First-principles data

Task: estimate the r2SCAN+U result for FeRuI₆ (No. 162).
Answer: magnetic moment 0.0 μB per atom

Q: What does r2SCAN+rVV10 give for Ba3BiCl3 (Pm-3m)?
A: The average volume per atom is 42 Å^3/atom.

Q: What does PBE give for cesium hexafluoroantimonate (No. 148)?
A: The formation energy per atom is -2.6 eV per atom.

Task: estimate the PBE result for LaRuSi (No. 129).
Answer: magnetic moment 0.0 μB per atom

Q: What does r²SCAN give for TbPtBi (No. 186) (remark: 4f moments left out)?
A: The magnetic moment is 0.0 μB per atom.

Task: estimate the r2SCAN+rVV10 result for KZn₂(BO₃)Cl₂ (No. 155).
Answer: calculated band-gap energy 4.3 eV
As measured, KZn2(BO3)Cl2 (R32) has an optical gap of 6.42 eV (UV absorption edge).

Q: What does r²SCAN give for RbBaLuF₆ (No. 174)?
A: The magnetic moment is 0.0 μB per atom.

Task: estimate the r2SCAN+U result for Ni3(SeO3)3·H2O (P-1).
Answer: average volume per atom 12 Å^3/atom
When Ni3(SeO3)3·H2O (P-1) is measured, the volume is 12.18 Å³/atom (diffraction).